## TiMoCo2Si2 (Pmn21), (120) surface
r²SCAN results
r2SCAN-calculated energy of nondissociative adsorption of N2: -1.11 eV

## FeAl3 (P42/mnm, #136)
r²SCAN results
volume: 15.2 Å^3/atom

## HoBeSi (I41md, #109)
r²SCAN results
formation energy per atom: -0.68 eV per atom

## Ni3Sn2 (Pnma, #62)
HSE results
ρ: 9.20 g/cc
decomposition energy ΔEd (compound minus competing phases): -20 meV/atom

## Y2Se3 (Fddd, #70)
r²SCAN results
shear elastic modulus: 28 GPa
tensile modulus: 70 GPa

## NiAu11Tl5GeAs4P8 (Pm, #6), (001) face, slab: large
r²SCAN results
E_ads(H) from r2SCAN: -0.07 eV
E_ads of CO (r2SCAN): -0.99 eV
difference in adsorption energy (H minus CO) at the r2SCAN level: 0.92 eV

## PtAs2 (Pbca, #61)
r2SCAN+rVV10 results
volume: 18.2 Å^3/atom
expt.: PtAs2 (Pa-3): volume = 17.70 Å³/atom (diffraction)

## KGdO2 (R-3m, #166)
an estimate of Ce³⁺'s light (PBEsol ΔSCF and a learned potential's force constants) results
predicted Stokes shift ΔS of the Ce³⁺ activator: 0.23 eV
estimated spectral width of each of the two luminescence bands of trivalent cerium at 300 K: 203 meV

## FeGaN2 (I-42d, #122)
r²SCAN results
volume: 11.3 Å^3/atom

## BaCuP (P63/mmc, #194)
r²SCAN results
volume: 23.3 Å^3/atom

## ordered Ga0.5Al0.5N (Pna21, #33)
r²SCAN results
volume: 10.9 Å^3/atom

## Co3WN4 (Pmn21, #31), (120) face
r²SCAN results
surface formation energy: 1.22 J/m2

## MgHf4MoN6 (C2/m, #12)
r²SCAN results
ρ: 11.42 g/cc
decomposition energy ΔEd (compound minus competing phases): 25 meV/atom
D(EF): 0.11 per eV per atom

## Ni2Pt5O12 (P2/m, #10)
r2SCAN+U results
volume: 12.2 Å^3/atom

## Zr2Ru3OsSi2 (R3m, #160)
r²SCAN results
bulk modulus B0: 242 GPa

## spinel Lu2CdSe4
HSE results
calculated Eg^dir: 1.51 eV
calculated Eg^SOC: 1.34 eV

## NbNi2Cu (I4/mmm), (112) surface, no spin
r²SCAN results
surface formation energy: 2.18 J/m2

## Ca2ZnGa (Pmc21, #26)
r²SCAN results
shear elastic modulus: 20 GPa
tensile modulus: 52 GPa

## CaIn2Se4 (Fddd), (011) surface
r2SCAN+rVV10 results
remark: perhaps lowered by a distortion
surface formation energy: 0.49 J/m2

## MgNiO2 (P4/mmm, #123)
r2SCAN+U results
site magnetic moment (max.): 1.65 Bohr magnetons
Js: 0.00 T
energy advantage of parallel spin alignment over the best alternative arrangement: -129 meV per magnetic atom

## Co3BeGe2 (P-6m2, #187), spin polarisation off
r²SCAN results
formation energy per atom: 0.06 eV per atom

## Tm2O2(CN2) (P-3m1)
HSE results
remark: 4f levels left out
calculated Eg^dir: 5.29 eV

## Sr2Pt6Si (R-3m, #166)
r²SCAN results
magnetization M: 0.00 Bohr magnetons per atom

## AgGa11O17 (Cmcm)
r²SCAN results
magnetization M: 0.00 Bohr magnetons per atom

## Ni20Sn3B6 (Fm-3m, #225), carbon at an interstitial site (C(i))
r²SCAN results
remark: in a cell of 29 atoms
C binding energy (one added atom): -2.71 eV
excess volume of the cell with one added C atom over the pristine cell: 10.3 Å^3

## PaCo5 (F-43m, #216)
r²SCAN results
volume: 13.4 Å^3/atom

## Ru3Ir (R-3m, #166)
r²SCAN results
bulk modulus B0: 352 GPa

## CdZnAsI (Pna21, #33)
r2SCAN+rVV10 results
formation energy per atom: -0.37 eV per atom

## BiIn3(BO3)4 (R-3c, #167)
r²SCAN results
magnetization M: 0.00 Bohr magnetons per atom

## CoRh4Pd2 (R-3m, #166)
GGA-PBEsol results
shear elastic modulus: 118 GPa
tensile modulus: 306 GPa

## CoBeB (Pnma)
r²SCAN results
formation energy per atom: -0.24 eV per atom

## CaHf(CN2)3 (R3c)
HSE results
calculated energy band gap: 4.72 eV